Task: estimate the HSE06@PBE result for Na$_{2}$PtI$_{6}$ (space group Fm$\bar{3}$m).
Answer: calculated energy band gap 0.9 eV

Q: What does GW (G0W0 from PBE) give for GaAs ([110]–[001] shear strain: +4.5%)?
A: The calculated energy band gap is 0.7 eV.
In experiments on unstrained GaAs (cubic, F-43m), the band gap is 1.42 eV (direct).

Q: What does GGA-PBEsol give for Al$_{2}$WMo (space group C2/m) (ε$_{biax}$ = -1% in the (001) plane)?
A: The calculated energy band gap is 0.0 eV.

Q: What does HSE06@PBE give for Al$_{4}$P$_{3}$As (space group I$\bar{4}$2m) (+1% (001) biaxial strain, out-of-plane dimension fixed)?
A: The calculated energy band gap is 2.1 eV.

Q: What does LAK give for Hg3SbAs (space group Cmme) (at 1.5 GPa)?
A: The calculated energy band gap is 0.0 eV.

Q: What does HSE06@PBE give for Hf2SnO6 (space group P-3m1)?
A: The calculated energy band gap is 4.1 eV.

Q: What does PBE0@PBE give for AlInN$_{2}$ (space group P2/m) (P2/m ordered phase, 67% dissimilar pairs)?
A: The calculated energy band gap is 3.1 eV.
As measured, Al0.5In0.5N (alloy, wurtzite, P63mc) has an optical gap of 2.56 eV (film, sputtered on sapphire, degenerate n-type 10^20-10^21 cm-3, Burstein-Moss shifted).

Task: estimate the PBE0@PBE result for LaYAl$_{2}$O$_{6}$ (space group I$\bar{4}$2m).
Answer: calculated energy band gap 6.1 eV

Task: estimate the HSE03 result for zinc-blende GaP (space group F-43m).
Answer: calculated energy band gap 2.1 eV
As measured, it has a band gap of 2.26 eV (cubic, 300 K).

Task: estimate the GGA-PBEsol result for InGaSb$_{2}$ (space group Cm) (ε$_{biax}$ = -1.2% in the (100) plane).
Answer: calculated energy band gap 0.0 eV
Experimentally, unstrained Ga0.5In0.5Sb (alloy, F-43m) has a band gap of 0.34 eV.

Q: What does AM05 give for Ba$_{2}$LaNbO$_{6}$ (space group C2/m) (ε$_{biax}$ = -0.75% in the (010) plane)?
A: The calculated energy band gap is 3.1 eV.

Task: estimate the GGA-PBE result for 1T-PtS2 (space group P-3m1) (-2.4% biaxial strain in the (0001) plane).
Answer: calculated energy band gap 0.6 eV
In experiments on unstrained PtS2 (P-3m1), the band gap is 0.95 eV (layer-type structure).

Q: What does GGA-PBE give for W$_{3}$Ge$_{2}$Si$_{4}$ (space group Fmm2) (+1.6% (010) biaxial strain, out-of-plane dimension fixed)?
A: The calculated energy band gap is 0.0 eV.

Task: estimate the GFN1-xTB (tight binding) result for cubic TiS$_{2}$ (space group Fd$\bar{3}$m) (+1.5% (001) biaxial strain, out-of-plane dimension fixed).
Answer: calculated energy band gap 0.3 eV
Experiment gives unstrained TiS2 (C6, P-3m1) an optical gap of 0.7 eV (298 K, Ti1+xS2, x near 0).

Q: What does optB88-vdW give for TaWAl$_{6}$ (space group P$\bar{6}$m2)?
A: The calculated energy band gap is 0.0 eV.

Task: estimate the HSE06@PBE result for MgZnO2 (space group R3m) (-0.75% biaxial strain in the (10-10) plane).
Answer: calculated energy band gap 3.5 eV
Measurements on MgZnO2 (alloy, P63mc) find a band gap of 4.5 eV (film).

Task: estimate the GGA-PBEsol result for β-Ti$_{3}$Au (ε$_{biax}$ = +1.6% in the (001) plane).
Answer: calculated energy band gap 0.0 eV
When unstrained Ti3Au (A15, Pm-3n) is measured, the band gap is 0 eV (a metal, no gap).

Q: What does HSE06@PBE give for GeSiO$_{4}$ (space group C222$_{1}$) (constrained to the SnSiO$_{4}$ lattice)?
A: The calculated energy band gap is 6.0 eV.

Task: estimate the HSE06 hybrid DFT result for Sr$_{3}$AsBi (space group Pm$\bar{3}$m) (pressurized to 4.5 GPa).
Answer: calculated energy band gap 0.5 eV

Q: What does GGA-PBEsol give for Zn$_{3}$SSe$_{2}$ (space group Cmc2$_{1}$) (ε$_{biax}$ = -1.5% in the (100) plane)?
A: The calculated energy band gap is 1.6 eV.

Q: What does r2SCAN meta-GGA give for ScRe$_{6}$Ge$_{6}$ (space group P6/mmm)?
A: The calculated energy band gap is 0.0 eV.

Q: What does rev-vdW-DF2 give for La$_{2}$Mg$_{17}$ (space group R$\bar{3}$m)?
A: The calculated energy band gap is 0.0 eV.

Task: estimate the optB88-vdW result for Zr$_{2}$NS (space group P4/mmm).
Answer: calculated energy band gap 0.0 eV

Q: What does GGA-PBEsol give for B20 RuGe (+3% (001) biaxial strain, out-of-plane dimension fixed) (remark: doubtful: the gap is so narrow that the bands may be crossed or inverted)?
A: The calculated energy band gap is 0.0 eV.
As measured, unstrained RuGe (B20 cubic, P213) has a band gap of 0.15 eV (ceramic, electrical resistivity).